Calculated properties

Calculations on a slab model of the (110) surface of Mg₂Sc₂MnS₆ (magnesium scandium manganese sulfide) (ca. 10 Å thick, in the ordered crystal's own setting, outermost S sites occupied by O) with hybrid DFT (HSE06) yield a VBM depth below vacuum of 4.8 eV. With DFT (r2SCAN), we obtain for orthorhombic Hf₄ScNb₁₁C₁₆ (hafnium scandium niobium carbide) in Immm a unit-cell parameter a of 6.395 Å, a b lattice parameter of 9.048 Å and a lattice parameter c of 12.80 Å. When Li6PO5Br (F-43m) is measured, a = 8.297 Å (X-ray diffraction). Calculations on argyrodite Li₆PO₅Br with DFT (r2SCAN) yield a unit-cell parameter a of 8.271 Å. With hybrid DFT (HSE06), we obtain for the (001) surface of PdAu2Sn2 in C2/c (13.1 Å film) a calculated electronic band gap of 0.0 eV. With DFT (LDA), we obtain for a (100)-oriented surface of orthorhombic Fe₂Pt₃ intermetallic in Fdd2 (film 6.9 angstroms in thickness) a calculated electronic band gap of 0.0 eV. With MACE-MPA-0 (machine-learned potential), we obtain for trigonal Ga₆Al₂N₇P in P3m1 an incompressibility of 140 GPa. With rMS-RPBEl, we obtain for tetragonal Ta₄NiP (tantalum nickel phosphide) in P4/mcc a DOS near E_F (about ±0.4 eV) of 0.708 states/eV per atom. Calculations on monoclinic ZrTa₂WC₄ (zirconium tantalum tungsten carbide) in C2/m with DFT (LDA) (remark: doubtful: it includes the strain energy of another functional's geometry) yield an E_f of -0.5 eV per atom. Measurements on MgCu2SiSe4 (phase not stated) find a density of 4.676 g/cm³ (single crystal, orthorhombic, calculated from X-ray cell). With DFT (r2SCAN), we obtain for MgCu2SiSe4 in I-42m a unit-cell parameter a of 5.677 Å, a lattice parameter c of 10.88 Å, a density ρ of 4.693 g/cm^3, an average nearest-neighbor distance ⟨d_NN⟩ of 2.365 Å and a min. internuclear distance of 2.301 Å. Calculations on cubic ordered ScTe₀.₂₅Se₀.₇₅ in Pm3̄m with DFT-PBEsol yield an average volume per atom of 21 Å³/atom. Calculations on an isolated sheet of hexagonal Fe₂Ga₂S₅ (iron gallium sulfide) in P6₃/mmc (thickness of 2 layers) with HISS (remark: not the ground state) yield a VBM depth below vacuum of 5.3 eV. With MS-PBEl, we obtain for the (112̄0) trigonal Na₂CdSTe surface in P3m1 (film 6.8 angstroms in thickness) (remark: doubtful: it includes the strain energy of another functional's geometry) a specific surface energy of 0.3 J/m². With DFT (r2SCAN), we obtain for tetragonal WMo₂Cr intermetallic in P4/mmm an average volume per atom of 15 Å³/atom. With DFT-PBEsol, we obtain for Cd6S5Se in Pmmm a DOS near E_F (about ±0.4 eV) of 0.223 states/eV per atom. Calculations on tetragonal LiAgBi₂ZrO₄Se₂ in I4̄m2 with MACE-MPA-0 (machine-learned potential) yield an alloy formation enthalpy from the I4/mmm parent compounds Li₂Bi₂ZrO₄Se₂ and Ag₂Bi₂ZrO₄Se₂ of -3.237 meV atom⁻¹. As measured, bulk TiO2 (phase not stated) has a band gap of 3.2 eV (bulk). Calculations on the (010) baddeleyite-type titanium(IV) oxide surface in P2₁/c (film 7.3 angstroms in thickness) with DFT-PBEsol yield a calculated electronic band gap of 1.9 eV. With DFT (LDA), we obtain for the (100) orthorhombic ordered Sn₀.₅Ge₀.₅S₀.₅Se₀.₅ surface in Pmmn (film 8.0 angstroms in thickness) a VBM depth below vacuum of 4.7 eV. With DFT (r2SCAN), we obtain for tetragonal ordered Ta₀.₈Nb₀.₂Ir in P4/mmm a unit-cell parameter a of 2.867 Å, a lattice parameter c of 19.27 Å, a density ρ of 18.65 g/cm^3, an average nearest-neighbor distance ⟨d_NN⟩ of 2.792 Å and a min. internuclear distance of 2.782 Å. With DFT (r2SCAN), we obtain for I substituting for Te (site 2 of 2) in Ag2ZnSnSTe3 in Cm (1 in 12) a ΔE_sub of 0.0 eV. Calculations on the (10-10) surface of CoAg2Cu3 in P-3m1 (6.9 Å film) with PET-OMat-S (machine-learned potential) yield a specific surface energy of 1.1 J/m². With DFT (r2SCAN), we obtain for Mo(Nb) in tetragonal TiNbSn₄ intermetallic in I4/mcm (1 out of 4) a ΔE_sub of 0.2 eV. Calculations on monoclinic ordered Y₂Si₁.₅Ge₀.₅O₇ in P2₁ with DFT (r2SCAN) yield a calculated electronic band gap of 5.3 eV. Calculations on the (010) surface of BaMgF4 in Cmcm (7.2 Å film) with DFT (LDA) (remark: doubtful: it includes the strain energy of another functional's geometry) yield a specific surface energy of 0.4 J/m². With DFT (r2SCAN), we obtain for monoclinic SrPdIn₄ intermetallic in P2₁/m an average volume per atom of 25 Å³/atom. With hybrid DFT (HSE06), we obtain for the (10-10) surface of WTi2O6 in P-31m (4.3 Å film) a total magnetic moment per atom of 0.2 μB per atom. With DFT (r2SCAN), we obtain for the (112̄0) hexagonal Sc₂SbTe surface in P6₃/mmc (film 4.1 angstroms in thickness) a calculated electronic band gap of 0.0 eV. Calculations on a neutral P vacancy (site 2 of 4) in In2PAs in Cm (32-atom cell, from the pure elements) with r²SCAN+SOC (remark: doubtful: it includes the strain energy of another functional's geometry) yield an E_form of 2.8 eV. Calculations on a (110)-oriented surface of cubic CaCuBi intermetallic in F4̄3m (film 11.6 angstroms in thickness) with DFT (r2SCAN) yield a WF of 3.4 eV. Calculations on monoclinic Ru₅Ni₃ intermetallic in C2/m with MACE-MPA-0 (machine-learned potential) yield a Θ_D (elastic) of 478.7 K. Calculations on neutral V(Ba) in monoclinic barium titanium oxide (BaTiO₃) in Pm (supercell size: 30 atoms) with WC (remark: doubtful: the moment doesn't fit the electron count, so bands are partly filled on this k-mesh) yield a net μ_spin per cell of 1.618 μ_B and a maximum local spin moment of 0.181 μ_B. Calculations on a neutral Sc-on-Pt antisite (next to 2 Si) in Sc3Pt7Si4 in P-1 (28-atom cell) with r²SCAN+D3(BJ)-ATM yield a DOS near E_F (about ±0.4 eV) of 0.445 states/eV per atom. Calculations on orthorhombic Cd₂HgS₂Se in Cmc2₁ with DFT-PBEsol yield an E_f of -0.5 eV per atom.